First-principles data

[HSEsol] Y5Si3 (P63/mcm): unit-cell parameter a = 8.383 Å, unit-cell edge length c = 6.317 Å [expt.: a = 8.429, c = 6.352 Å (Mn5Si3 type)]
[B3LYP] Na2In2GeSe6 (Cc): unit-cell parameter a = 13.018 Å, lattice constant b = 8.445 Å, unit-cell edge length c = 13.262 Å, interaxial angle β = 108.52 deg
[PBE+D3] rock salt HfC (Fm-3m): unit-cell parameter a = 4.620 Å [expt.: a = 4.641 Å]
[DFT-r2SCAN] CeTe3 (Cmcm): unit-cell parameter a = 4.418 Å, lattice constant b = 26.576 Å, unit-cell edge length c = 4.419 Å [expt.: b = 26.02 Å (single crystal, X-ray diffraction, on the paper's own axes)]
[DFT-r2SCAN] half-Heusler YPtSb: unit-cell parameter a = 6.584 Å [expt.: a = 6.532 Å (powder)]
[revTPSS] Cu3Au-type CrPt3: unit-cell parameter a = 3.865 Å [expt.: a = 3.874 Å (quoted Cr-Cr distance along the cube edge)]
[vdW-DF3-opt2] LiSrBO3 (P21/c): unit-cell parameter a = 6.439 Å, lattice constant b = 6.711 Å, unit-cell edge length c = 7.661 Å, interaxial angle β = 122.36 deg [expt.: a = 6.476, b = 6.684 Å (diffraction, on the paper's own axes)]
[BEEF-vdW] PrB6 (Pm-3m): unit-cell parameter a = 4.145 Å [expt.: a = 4.129 Å (CaB6 type)]
[SCAN] PbVO2(SeO3)F (Pbca): unit-cell parameter a = 8.139 Å, lattice constant b = 12.918 Å, unit-cell edge length c = 9.820 Å [expt.: a = 8.147, b = 13.026, c = 9.812 Å (293 K, diffraction, on the paper's own axes)]
[rev-vdW-DF2] monoclinic Ga2S3 (Cc): unit-cell parameter a = 11.166 Å, lattice constant b = 6.425 Å, unit-cell edge length c = 7.077 Å, interaxial angle β = 121.02 deg [expt.: a = 11.117, b = 6.404, c = 7.03 Å (powder, X-ray diffraction, on the paper's own axes)]
[rev-vdW-DF2] gamma′-Ni3Al (Pm-3m): unit-cell parameter a = 3.546 Å [expt.: a = 3.57 Å (L1_2 (γ'), 298 K, stoichiometric)]
[rev-vdW-DF2] AlB2-type ZrB2: unit-cell parameter a = 3.164 Å, unit-cell edge length c = 3.538 Å [expt.: a = 3.17, c = 3.53 Å]